First-principles data

crystal  symmetry  case  method  remark  result  observed
InGaNAs  P3m1  -  WC  -  density of electronic states g(E) within roughly 0.4 eV on either side of the Fermi level 0.095 states/eV per atom  -
Pt2Ni2GeSi3  Pm  -  WC  -  density of electronic states g(E) within roughly 0.4 eV on either side of the Fermi level 0.264 states/eV per atom  -
Co3SiGe  P-6m2  1 + 1 superlattice  PET-OMat-S (machine-learned potential)  -  modulus of rigidity (Hill average) 56.38 GPa; Young's modulus (Voigt–Reuss–Hill average) 152.8 GPa; single-crystal elastic constant C11 261.1 GPa; single-crystal elastic constant C12 139.1 GPa; single-crystal elastic constant C13 114.1 GPa; single-crystal elastic constant C33 325.1 GPa  -
AgPt  P3m1  (4,4) superlattice  PBE  -  mass density 15.23 g/cc; average nearest-neighbor distance 2.825 angstrom; unit-cell edge length a 2.828 angstrom; unit-cell parameter c 19.08 angstrom; avg. distance from Ag to its 12 NNs 2.882 angstrom; avg. distance from Pt to its 12 NNs 2.836 angstrom  -
Bi3N4  -  free-standing 2D crystal, bilayer, 180° twist, N on top of N  PBE+D3(BJ)  -  unit-cell edge length a 3.529 angstrom; average nearest-neighbor distance 2.122 angstrom; height difference Δz between the highest and lowest atoms 23.16 angstrom; spacing d between monolayer centers in the bilayer 13.49 angstrom  -
KSnSb  P63mc  -  TPSS  -  ΔHf -0.36 eV per atom  -
SnZnSe2  -  free-standing 2D crystal, bilayer, parallel stacking, Se over Zn  PBE+D3(BJ)  doubtful  electron affinity χ 5.49 eV  -
bismuth oxychloride  P4/nmm  -  TPSS  -  V/N 19.5 Å^3/atom  volume 18.52 Å³/atom (diffraction)
SnPbCSi  Pmm2  3 + 3 superlattice  PET-OMAD-S (machine-learned potential)  -  ΔHf 0.87 eV per atom  -
HfZrTi2Si4  Pm  (1,1) superlattice  PBEsol  -  V/N 15.8 Å^3/atom  -
NaAgIn2Se4  Pc  (2,2) superlattice  PET-OMat-S+D3(BJ) (machine-learned potential)  -  modulus of rigidity (Hill average) 8.18 GPa; Young's modulus (Voigt–Reuss–Hill average) 22.93 GPa; VRH Poisson's ratio 0.402; vL (polycrystal) 3.202 km/s; transverse acoustic velocity vT in polycrystalline form 1.297 km/s; Debye temperature from elastic wave velocities 142.5 K  -
NbS2  -  sheet, two layers, parallel, S over a deeper S  PBE+D3(BJ)  -  work function 5.39 eV  -
CaPbSn2F4I4  P4mm  (1,1) superlattice  PBE0@PBE  -  theoretical band gap 3.27 eV  -
HgZnSe2  R3m  -  PBEsol+D3  -  V/N 25.5 Å^3/atom  -
CoPdNi2Ge2Si2  Pm  (1,1) superlattice  r2SCAN  -  density of electronic states g(E) within roughly 0.4 eV on either side of the Fermi level 0.290 states/eV per atom  -
Al3Ga3P2As2Sb2  Pm  (1,1) superlattice  PET-OMAD-S (machine-learned potential)  -  modulus of rigidity (Hill average) 33.19 GPa; Young's modulus (Voigt–Reuss–Hill average) 84.37 GPa  -
ZrTiTa2Si3Ge  Pm  (1,1) superlattice  rev-vdW-DF2  -  density of electronic states g(E) within roughly 0.4 eV on either side of the Fermi level 0.551 states/eV per atom  -
Mn2S2TeSe  Pm  (1,1) superlattice  HSE06  -  magnetic moment 1.06 μB per atom  -
VNbN2  P-6m2  -  LDA  -  mass density 7.611 g/cc; average nearest-neighbor distance 2.095 angstrom; unit-cell edge length a 2.819 angstrom; unit-cell parameter c 5.448 angstrom; avg. distance from V to its 6 NNs 2.066 angstrom  -
AuSb4  Ccce  -  PET-OMAD-S (machine-learned potential)  -  ΔHf 0.11 eV per atom  -
In3AlPNSb2  Pmm2  (1,1) superlattice  PBEsol  -  mass density 5.573 g/cc; average nearest-neighbor distance 2.411 angstrom; unit-cell edge length a 3.572 angstrom; unit cell dimension b 4.398 angstrom; unit-cell parameter c 12.52 angstrom; avg. distance from N to its 2 NNs 1.949 angstrom  -
In2SeS  -  sheet  r2SCAN+D3(BJ)  doubtful: it includes the strain energy of another functional's geometry  ΔHf -0.64 eV per atom  -
MoTeSe  R3m  -  LDA  doubtful: it includes the strain energy of another functional's geometry  ΔHf -0.47 eV per atom  -
V4C2AsP  P-6m2  (1,1) superlattice  PBEsol  -  V/N 11.2 Å^3/atom  -